Simulation summary

CdF2, free-standing 2D crystal, +3.2% uniaxial strain along a shortest lattice vector, other dimensions held
functional: PBE
lowest optical phonon frequency at Γ (imaginary shown as negative): 219.7 cm⁻¹

AgLiTa2O6 (Cmmm), at 6 GPa
functional: PBE
atomic volume: 11.7 Å^3/atom

monoclinic Ti2TaNbSi8 (Cm, monoclinic), -0.5% uniaxial strain along [001]
functional: optB88-vdW
near-Fermi-level density of states (DOS, window half-width ≈ 0.4 eV): 0.391 states/eV per atom

CdZnS2 (P-4m2)
functional: AM05+U
average high-frequency dielectric constant: 5.827
zero-frequency electronic refractive index (directional average): 2.414

rhombohedral InGaAs2 (R3m, rhombohedral)
functional: PBE
atomic volume: 26.7 Å^3/atom

fcc Pt
functional: LDA
atomic volume: 14.7 Å^3/atom
lab value: volume 15.09 Å³/atom (diffraction)

rhombohedral GaAs (R-3m, rhombohedral), on the lattice of GaP
functional: PBE
elastic modulus C33: 189.3 GPa
elastic modulus C44: 31.44 GPa
Poisson's ratio from the Hill-averaged bulk and shear moduli: 0.337
longitudinal acoustic velocity (polycrystalline average): 5.175 km/s
vt (polycrystal): 2.567 km/s
Debye temperature from elastic constants: 308.8 K
lab value: unstrained GaAs (F-43m): Poisson's ratio 0.24, longitudinal speed of sound 5.24 km/s, transverse speed of sound 3.35 km/s (single crystal, 300 K, piezoelectrically active shear mode); unstrained GaAs (cubic, F-43m): Debye temperature 344 K

cubic MgCuAl4O8 (F-43m, cubic)
functional: SevenNet-0 (machine-learned potential)
remark: without LO-TO splitting
highest phonon wavenumber at q = 0 (without LO–TO splitting): 718 cm⁻¹

monoclinic ScIn3Al2N6 (Cm, monoclinic), +3.6% shear strain between [100] and [010]
functional: PBEsol
E_strain: 3.171 meV/atom
shear stress σs: 2.097 GPa

rutile TaO2 (P42/mnm, tetragonal), -0.5% biaxial strain in the (001) plane
functional: PET-MAD-S 1.6 (machine-learned potential)
E_strain: 0.655 meV/atom
average of the two in-plane principal stresses (tension taken as positive): -1.748 GPa

HfO2 (P42/nmc), +1% biaxial strain in the (110) plane
functional: HSE06@PBE
calculated minimum direct energy gap: 6.527 eV
lab value: unstrained HfO2 (phase not stated): smallest direct gap 5.9 eV

Ge2Ga2Te5 (P-3m1)
functional: MS2
remark: doubtful: it includes the strain energy of another functional's geometry
formation enthalpy: -0.13 eV per atom

Zr3HfO8 (P-4m2)
functional: GW (G0W0 from PBE)
calculated minimum direct energy gap: 5.709 eV

monoclinic AuCu3Sn4 (P2/m, monoclinic), +1.5% biaxial strain in the (001) plane
functional: PBEsol
remark: doubtful
E_strain: 2.590 meV/atom

hexagonal K5LiSe3 (P-62m, hexagonal)
functional: PET-MAD-S 1.6 (machine-learned potential)
lowest optical phonon frequency at Γ (imaginary shown as negative): 36.00 cm⁻¹

C15 TaV2, -1.5% uniaxial strain along [001]
functional: PBE
remark: doubtful: the average over energy may be far from the value at the Fermi level itself, and can even change the other way
near-Fermi-level density of states (DOS, window half-width ≈ 0.2 eV): 1.340 states/eV per atom

monoclinic In4GaAlAs6 (Cm, monoclinic)
functional: LDA
formation enthalpy: -0.28 eV per atom

MgGeFe4O8 (F-43m), spins ferromagnetic
functional: PBEsol
lattice constant a: 8.398 Å
ρ_calc: 5.027 g/cm3
mean nearest-neighbor separation: 1.910 Å

orthorhombic In4PAs3 (Pmm2, orthorhombic)
functional: LDA
atomic volume: 26.7 Å^3/atom

tetragonal HfNi2Si2 (I4/mmm, tetragonal), at 3 GPa
functional: LDA (VWN)
near-Fermi-level density of states (DOS, window half-width ≈ 0.2 eV): 0.525 states/eV per atom

rhombohedral ScNbSe3 (R-3, rhombohedral)
functional: SCAN
remark: doubtful: it includes the strain energy of another functional's geometry
formation enthalpy: -1.31 eV per atom

orthorhombic NaAgH2O2 (Pma2, orthorhombic), -1.2% biaxial strain in the (010) plane
functional: vdW-DF-cx
remark: doubtful
harmonic mean of the directional hole effective masses: 2.628 m_e

rhombohedral TaAl (R-3m, rhombohedral)
functional: WC
atomic volume: 17.0 Å^3/atom

cubic AgPdAl2 (Fm-3m, cubic), on the lattice of LiPdAl2
functional: PBE
mean nearest-neighbor separation: 2.643 Å
average nearest-neighbor distance at the 8-coordinate Ag site: 2.643 Å